Simulation summary

PbFeO3 (Pm-3m) | PBEsol+SOC | DOS near E_F (about ±0.2 eV): 0.296 states/eV per atom | maximum spin magnetic moment on a single atom: 2.828 μB | maximum magnitude of the site-projected orbital moment: 0.030 μB; vs observed: PbFeO3 (charge-ordered orthorhombic perovskite superstructure, Cmcm): ordered moment 3.8 μB (for Fe, 2 K, neutron powder diffraction)
Nb3RuCN3 (Pm) | AM05 | DOS near E_F (about ±0.2 eV): 0.406 states/eV per atom
CoPdCu2N (P4/mmm), -4.5% biaxial strain in the (001) plane, other dimensions held | AM05 (remark: doubtful) | DOS near E_F (about ±0.2 eV): 0.654 states/eV per atom | strain-induced change in total energy: 71.19 meV per atom
Mo2Al (I4/mmm) | r2SCAN-L | DOS near E_F (about ±0.2 eV): 0.842 states/eV per atom | mean magnitude of the group velocity on the Fermi surface: 3.262 10⁵ m/s
Ir3Cu (P4/mmm) | BEEF-vdW | DOS near E_F (about ±0.2 eV): 0.796 states/eV per atom | mean magnitude of the group velocity on the Fermi surface: 4.768 10⁵ m/s | G_H: 141.8 GPa | E_Hill: 358.3 GPa | elastic stiffness constant C11: 502.6 GPa | elastic stiffness constant C12: 118.5 GPa
ScHfMo4 (F-43m) | PBEsol | DOS near E_F (about ±0.2 eV): 0.713 states/eV per atom | G_H: 64.86 GPa | E_Hill: 174.8 GPa | elastic stiffness constant C11: 262.8 GPa | elastic stiffness constant C12: 156.2 GPa | elastic stiffness constant C44: 73.95 GPa
Ta2Mo2CN (Pm) | r2SCAN | DOS near E_F (about ±0.2 eV): 0.397 states/eV per atom | Drude ħω_p (rms average over x, y and z): 5.049 eV | orientation-averaged ρλ product: 11.50 10⁻¹⁶ Ω m²
Hf3Ti2In (Cmmm) | r2SCAN+rVV10 | DOS near E_F (about ±0.2 eV): 1.111 states/eV per atom
Mo2InC (P-6m2) | mBEEF | DOS near E_F (about ±0.2 eV): 0.530 states/eV per atom | mean magnitude of the group velocity on the Fermi surface: 3.969 10⁵ m/s
ZrTa2Nb3 (P4/mmm) | revTPSS | DOS near E_F (about ±0.2 eV): 1.525 states/eV per atom
SnNI (P4/nmm) | r2SCAN+D3(BJ) | DOS near E_F (about ±0.2 eV): 0.467 states/eV per atom
Nb5Al3 (Cmmm), on the lattice of Nb5In3 | HSE06 | DOS near E_F (about ±0.2 eV): 0.542 states/eV per atom
Ti2NiAg (P4/mmm), in the Sc2NiAg lattice | r2SCAN | DOS near E_F (about ±0.2 eV): 0.981 states/eV per atom | mean magnitude of the group velocity on the Fermi surface: 2.574 10⁵ m/s | spin polarisation near the Fermi level: 6.62 % | maximum spin magnetic moment on a single atom: 0.919 μB | Drude ħω_p (rms average over x, y and z): 3.824 eV | basal-plane Drude plasma energy ħω_p: 3.608 eV
AuIn (P63/mmc) | HSE06 | DOS near E_F (about ±0.2 eV): 0.361 states/eV per atom | mean magnitude of the group velocity on the Fermi surface: 11.16 10⁵ m/s
Sn2Ge3C (P3m1), +1.2% biaxial strain in the (10-10) plane | r2SCAN | DOS near E_F (about ±0.2 eV): 0.106 states/eV per atom | strain-induced change in total energy: 3.012 meV per atom | average in-plane stress (tensile positive): 1.776 GPa
MnRuPtAl (F-43m) | PBEsol | DOS near E_F (about ±0.2 eV): 0.595 states/eV per atom | mean magnitude of the group velocity on the Fermi surface: 1.868 10⁵ m/s | spin polarisation near the Fermi level: 96.07 % | G_H: 101.8 GPa | E_Hill: 264.9 GPa | elastic stiffness constant C11: 309.1 GPa